| Formula | Symmetry | Case | measured | Theory | Remark | Result |
|---|---|---|---|---|---|---|
| h-boron nitride | P63/mmc | uniaxial strain ε = +2% along [0001] | BN (hexagonal (layered), P63/mmc): smallest direct gap 6.42 eV (film, 300 K, photocurrent excitation spectroscopy) | GW (G₀W₀@PBE) | - | calculated Eg (direct) 5.281 eV |
| ScAsSe2Te | - | free-standing 2D crystal | - | GGA-PBEsol | doubtful | conduction band minimum below the vacuum level 4.26 eV |